Calculated properties

[vdW-DF2] Sn₄Pb₂S₃Te₃ (P2/m): mean atomic volume = 33.9 Å3/atom
[DFT-HSE06] KRuBi₂O₆ (R3), (0001) biaxial strain, ε = -3.6%: maximum site-projected spin moment = 1.971 μB
[DFT-PBEsol] Cd₃Zn₃S₂Se₄ (Pm): conduction-band effective mass = 0.09 mₑ
[PET-OMAD-S (machine-learned potential)] LuIrAl (P-62m), (0001) biaxial strain, ε = -2.4%: mean atomic volume = 17.6 Å3/atom
[r2SCAN+D3(BJ)] C₁₄H₂₂CuN₄ (P-1), under 0.5 GPa (remark: doubtful): directionally averaged hole effective mass (harmonic mean) = 6.605 mₑ
[PET-OMat-S (machine-learned potential)] NdMnOTe₂ (C2/m): shear modulus (VRH average) = 26.59 GPa, E_Hill = 69.92 GPa, ν_H = 0.315, longitudinal sound speed in the polycrystalline material = 3.806 km s⁻¹, aggregate shear-wave velocity V_S = 1.978 km s⁻¹, Debye temperature derived from elastic moduli = 231.8 K
[DFT-r2SCAN] RuNiPt₅Al (Pmm2): DOS near E_F (about ±0.2 eV) = 1.240 states/eV per atom
[PET-OMAD-S (machine-learned potential)] CsCl-type cesium bromide, (110) biaxial strain, ε = -1.6%: ΔE vs. the undeformed cell = 1.987 meV per atom, half-trace of the in-plane stress tensor (compression negative) = -0.545 GPa
[rVV10] C₆H₁₄N₈NiO₂ (P2₁/c): conduction-band effective mass = 1.63 mₑ
[DFT-PBEsol] AgIn₅ (Cmmm): mean atomic volume = 23.6 Å3/atom
[MACE-MPA-0 (machine-learned potential)] Ag₄C₄N₄Te₃S (Pm), (001) biaxial strain, ε = +1.5%: ΔE vs. the undeformed cell = 0.940 meV per atom, half-trace of the in-plane stress tensor (compression negative) = 0.373 GPa
[DFT-r2SCAN] Pb2Hf7O16 (R-3): theoretical density = 10.18 g/cm^3, average nearest-neighbor distance = 2.109 Å, a-axis length = 6.363 Å, unit cell dimension c = 26.79 Å, mean Pb-site bond distance (CN = 8) = 2.629 Å
[DFT-r2SCAN] W2Ir3Co3 (Pm): mean W-site bond distance (CN = 12) = 2.659 Å
[DFT-PBEsol] PtFe₂Ni₅ (Cmmm): heat of formation = -0.09 eV atom⁻¹
[PBEsol+SOC] CuMnO2 (P-1), +2% uniaxial strain along [100]: maximum site-projected spin moment = 3.530 μB, highest atom-resolved orbital moment m_L in absolute value = 0.017 μB; vs experiment: unstrained CuMnO2 (triclinic, magnetically ordered, P-1): ordered moment 3.05 μB (powder, for Mn, earlier neutron diffraction)
[PET-MAD-S 1.6 (machine-learned potential)] NaBa₂O₆At (Fm-3m), -3.6% uniaxial strain parallel to [001]: mean atomic volume = 15.0 Å3/atom
[SCAN] MgCd2Zn3Te6 (Pmm2) (remark: doubtful: it includes the strain energy of another functional's geometry): heat of formation = -0.55 eV atom⁻¹
[DFT-PBEsol] Li₄In₂Al₂Se₃S₅ (P1), (100) biaxial strain, ε = -0.5% (remark: doubtful): directionally averaged hole effective mass (harmonic mean) = 0.623 mₑ
[DFT-r2SCAN] Sc₃CoAg₂ (Cmmm), (001) biaxial strain, ε = -1.2%: DOS near E_F (about ±0.4 eV) = 0.715 states/eV per atom, ΔE vs. the undeformed cell = 2.135 meV per atom, half-trace of the in-plane stress tensor (compression negative) = -1.274 GPa
[rVV10] TiPt₂S₃Se₃ (P3m1), in the HfPt₂S₃Se₃ lattice: B_0 = 37 GPa
[PBEsol+DMFT] Nb₂SnReSe₈ (Cm), +0.75% uniaxial strain parallel to [010]: largest paramagnetic-state d-shell local moment at long times = 0.168 μB, highest instantaneous on-site magnetic moment of the d electrons = 1.705 μB, quasiparticle mass enhancement = 1.094
[BLYP] Co₃Ni₂Cu (P3m1): net magnetic moment μ = 1.00 μB/atom
[DFT-r2SCAN] Mn₄CdGaC₂ (P-6m2): net magnetic moment μ = 1.27 μB/atom
[DFT (LDA)] Co₅Ga₄Al (P4/mmm), uniaxially strained by +1.5% along [110], zero transverse strain (remark: doubtful: the average over energy may be far from the value at the Fermi level itself, and can even change the other way): DOS near E_F (about ±0.2 eV) = 0.647 states/eV per atom